{"formula": "Sc4HfSiO4(AsO4)4 (130)", "sg": "I41/a, tetragonal", "xc": "r2SCAN", "surface formation energy [J m⁻²]": 0.80}
{"formula": "2H-InAs", "xc": "r2SCAN+rVV10", "E_form [eV atom⁻¹]": -0.35, "lab value": "InAs (F-43m): formation enthalpy = -58.6 kJ/mol (298 K)"}
{"formula": "RePt8 (110)", "sg": "I4/mmm, tetragonal", "xc": "r2SCAN", "work function φ [eV]": 5.58}
{"formula": "Ba2AgSi3", "sg": "Fddd, orthorhombic", "xc": "r2SCAN", "ρ_calc [g/cm3]": 4.84, "decomposition energy ΔE_d (compound minus competing phases) [meV atom⁻¹]": -100, "cohesive energy [eV atom⁻¹]": 4.01}
{"formula": "CsNb6P3S6", "sg": "P-62m, hexagonal", "xc": "r2SCAN+rVV10", "cell volume per atom [Å3/atom]": 22.0}
{"formula": "La2Ni3PdSb4", "sg": "P4/nmm, tetragonal", "case": "neutral nickel vacancy defect, nickel chemical potential at its upper limit", "xc": "r2SCAN", "energy of formation [eV]": 0.19}
{"formula": "Hf10SnO21", "sg": "P-1", "xc": "PBEsol", "incompressibility [GPa]": 169}
{"formula": "MgAl2GeO6", "sg": "R-3, rhombohedral", "xc": "r2SCAN", "ρ_calc [g/cm3]": 4.52, "decomposition energy ΔE_d (compound minus competing phases) [meV atom⁻¹]": 77, "cohesive energy [eV atom⁻¹]": 5.74}
{"formula": "orthorhombic GeS", "sg": "Pnma", "xc": "HSE06", "calculated minimum direct energy gap [eV]": 1.58, "calculated band gap with SOC [eV]": 1.01, "lab value": "smallest direct gap = 1.6 eV (single crystal, room-temperature absorption), band gap = 1.69 eV (orthorhombic layered, 80 K, optical absorption)"}
{"formula": "AlTiO3 (0001)", "sg": "R-3, rhombohedral", "xc": "r2SCAN", "valence band maximum below the vacuum level [eV]": 3.33}
{"formula": "Er5Rh2B8", "sg": "Cmmm, orthorhombic", "case": "spin-restricted", "xc": "r2SCAN", "E_form [eV atom⁻¹]": -0.67}
{"formula": "LaBiOS2", "sg": "Pmn21, orthorhombic", "xc": "the RPA on parting layers (on PBEsol's orbitals, with r2SCAN+D4's spacing and relaxation)", "exfoliation energy in the random phase approximation [meV/Å²]": 32.9}
{"formula": "Sr23CuW7ReO48", "sg": "P-1, triclinic", "xc": "r2SCANh", "magnetic moment [Bohr magnetons per atom]": 0.00}
{"formula": "CsDyO2", "sg": "P63/mmc", "xc": "HSE06", "ρ_calc [g/cm3]": 7.39, "decomposition energy ΔE_d (compound minus competing phases) [meV atom⁻¹]": -21}
{"formula": "Y4Ta3C7", "sg": "R-3m, rhombohedral", "xc": "r2SCAN", "E_form [eV atom⁻¹]": -0.53}
{"formula": "ScIrTe", "sg": "F-43m, cubic", "xc": "r2SCAN", "ρ_calc [g/cm3]": 9.69, "decomposition energy ΔE_d (compound minus competing phases) [meV atom⁻¹]": 73, "cohesive energy [eV atom⁻¹]": 5.48}
{"formula": "HgSc2S4", "sg": "Fd-3m", "xc": "an optimally tuned hybrid (PBE-based, with a spin-orbit correction)", "calculated difference between the minimum direct gap and the fundamental gap with the optimally tuned hybrid functional [eV]": 0.00}
{"formula": "NaO3", "sg": "Pcca, orthorhombic", "xc": "r2SCAN+rVV10", "ρ_calc [g/cm3]": 2.35, "decomposition energy ΔE_d (compound minus competing phases) [meV atom⁻¹]": 51, "cohesive energy [eV atom⁻¹]": 3.06}
{"formula": "HgZn17PdTe18", "sg": "Pmn21", "xc": "r2SCAN", "ρ_calc [g/cm3]": 5.87, "decomposition energy ΔE_d (compound minus competing phases) [meV atom⁻¹]": 36}
{"formula": "ordered Hf0.25Ti0.75C", "sg": "Pm-3m, cubic", "xc": "r2SCAN+rVV10", "elastic shear modulus [GPa]": 192, "Young's modulus [GPa]": 462}
{"formula": "Cr2TeO6", "sg": "P42/mnm", "xc": "HSE06", "E_form [eV atom⁻¹]": -1.78}
{"formula": "Cd3Si2I6F8 (0001)", "sg": "P-3, trigonal", "xc": "r2SCAN", "surface formation energy [J m⁻²]": 0.01}
{"formula": "CsNd3Te4", "sg": "P63/mmc", "xc": "r2SCAN+rVV10", "ρ_calc [g/cm3]": 6.20, "decomposition energy ΔE_d (compound minus competing phases) [meV atom⁻¹]": 0, "Fermi-level density of states [per eV per atom]": 0.42}
{"formula": "Ni3InC (130)", "sg": "Cmcm, orthorhombic", "xc": "r2SCAN", "E_ads(H) from r2SCAN [eV]": -0.35}